| crystal | system | method | electron affinity [eV] | observed |
|---|---|---|---|---|
| GaBi2SbTe6 | two-dimensional structure | PBE0@PBE | 4.45 | - |
| alpha-germanium monosulfide | two-dimensional structure, 5 layers | rev-vdW-DF2 | 3.83 | GeS (Pnma): electron affinity = 4.11 eV (photoemission ionisation energy minus band gap) |